First-principles data

- WMoO6 (Cmm2), +3% uniaxial strain along [001], other dimensions held: DFT-PBEsol energy relative to the unstrained cell 5.703 meV/atom, uniaxial stress, positive in tension 3.997 GPa
- rhombohedral Hg2TeS (R-3m): DFT (LDA) elastic constant C44 33.96 GPa, transverse speed of sound in a polycrystal 1.570 km/s, elastic Debye temperature 185.2 K
- SnZrSe4, nanosheet, constrained to the TiSnSe4 lattice: DFT (LDA) work function 5.71 eV
- monoclinic AlInAsSb (Pm): DFT-PBE (remark: without LO-TO splitting) top optical phonon 320 cm-1
- trigonal Pb3Si5 (P3m1): DFT (r2SCAN) (remark: doubtful: it includes the strain energy of another functional's geometry) energy of formation 0.29 eV/atom
- rock-salt indium(III) nitride, [110]–[001] shear strain: +2.25%: PW91 calculated band gap 0.00 eV; vs measured: unstrained InN (phase not stated): band gap 0.7 eV (approximate, revised value)
- orthorhombic Al4Y4Ge3Si (Amm2): DFT-PBEsol lattice constant a 11.43 Å, lattice constant b 4.015 Å, lattice constant c 10.29 Å, density 4.992 g/cm³, mean distance to the nearest neighbour 2.754 Å, shortest distance from Ge to its first shell of neighbours 2.690 Å
- hexagonal AlInTi4O2 (P-6m2), (10-10)-plane biaxial strain: -0.8%: DFT-PBE lattice constant c 14.10 Å, density 5.559 g/cm³, mean distance to the nearest neighbour 2.308 Å, shortest distance from In to its first shell of neighbours 2.941 Å, longest distance from In to its first shell of neighbours 3.001 Å, strain normal to the (10-10) plane 0.680 %
- rhombohedral WHfCu2O6 (R-3): DFT-PBEsol mean electron mass 0.55 m_e
- tetragonal GaZn2Ni3 (P4/mmm): DFT-PBEsol density of states within about 0.2 eV of the Fermi level 0.490 states/eV per atom
- tetragonal mercury(I) chloride (HgCl) (I4/mmm): DFT (LDA) calculated smallest direct gap 3.058 eV
- AuSb4 (Ccce): DFT-PBE density 8.254 g/cm³, mean distance to the nearest neighbour 2.842 Å, lattice constant a 6.429 Å, lattice constant b 12.95 Å, lattice constant c 6.614 Å, mean distance from the Sb site to its 4 nearest neighbours 3.035 Å
- trigonal Al2PAs (P3m1), +1% axial strain in the [11-20] direction: DFT (r2SCAN) volume 21.8 Å³/atom
- tetragonal SnSiO4 (I4_1md): DFT-PBEsol volume 10.0 Å³/atom
- orthorhombic Ge2HfTiO6 (Amm2): DFT-PBEsol (remark: doubtful) mean electron mass 0.59 m_e
- Pb7GeO8 (Cm): rev-vdW-DF2 density 9.229 g/cm³, mean distance to the nearest neighbour 2.189 Å, lattice constant a 5.095 Å, lattice constant b 4.932 Å, lattice constant c 23.65 Å, β of the conventional cell 90.52 °
- orthorhombic W2ZrN3 (Immm): DFT-PBEsol energy of formation -0.67 eV/atom
- orthorhombic Hf2MgO5 (Cmcm): DFT (r2SCAN) lattice constant a 3.939 Å, lattice constant b 10.26 Å, lattice constant c 10.36 Å, density 7.315 g/cm³, mean distance to the nearest neighbour 2.008 Å, shortest distance from Hf to its first shell of neighbours 1.966 Å
- trigonal BiAuSe2 (P3m1): DFT-PBEsol energy of formation 0.02 eV/atom
- trigonal Hf3S4Se2 (P-3m1), (0001) biaxial strain, ε∥ = +2%, ε⊥ = 0: rev-vdW-DF2 calculated smallest direct gap 0.980 eV
- hexagonal boron nitride, [1-100]–[11-20] shear strain: +5.4%: GFN1-xTB (tight binding) energy relative to the unstrained cell 25.25 meV/atom, shear stress 16.28 GPa
- monoclinic hafnium orthosilicate (HfSiO4) (P2): DFT-PBE density 4.046 g/cm³, mean distance to the nearest neighbour 1.717 Å, lattice constant a 6.107 Å, lattice constant b 5.612 Å, lattice constant c 9.721 Å, β of the conventional cell 90.50 °; vs measured: HfSiO4 (zircon type (hafnon), I41/amd): density 6.97 g/cm³ (synthetic)
- orthorhombic Mo2GeSi3 (Amm2): LDA (VWN) calculated band gap 0.00 eV
- Fe3SO6 (R3), at 5 GPa: DFT (r2SCAN) density of states within about 0.2 eV of the Fermi level 0.502 states/eV per atom, spin polarisation near the Fermi level -82.93 %, largest spin moment on one atom 3.843 μB
- rhombohedral AlYN2 (R3m): DFT-PBE density 4.142 g/cm³, mean distance to the nearest neighbour 2.002 Å, lattice constant a 3.412 Å, lattice constant c 17.17 Å, mean distance from the Y site to its 4 nearest neighbours 2.212 Å
- NiTe2V2O10 (P-1): DFT (r2SCAN) net moment 0.13 μB/atom
- Sc2Se3 (Pnma), -1% biaxial strain in the (100) plane: revTPSS (remark: doubtful: the gap is so narrow that the bands may be inverted) mean electron mass 0.63 m_e
- C11b Ni2Ta: WC volume 12.9 Å³/atom; vs measured: volume 13.11 Å³/atom (diffraction)
- cubic potassium hexaiodoplatinate(IV): DFT-PBE calculated smallest direct gap 0.437 eV; vs measured: K2PtI6 (P4/mnc): optical gap 1.36 eV (powder)
- trigonal Bi6Te5Se (P3m1): PBE+D3(BJ) volume 32.9 Å³/atom
- rhombohedral AuRbC2N2 (R-3): PET-OMat-S (machine-learned potential) volume 27.5 Å³/atom; vs measured: AuRbC2N2 (C2/c): volume 22.07 Å³/atom (diffraction)
- tetragonal BST50 (BaSrTi2O6) (P4/mmm): DFT-PBE mean electron mass 0.60 m_e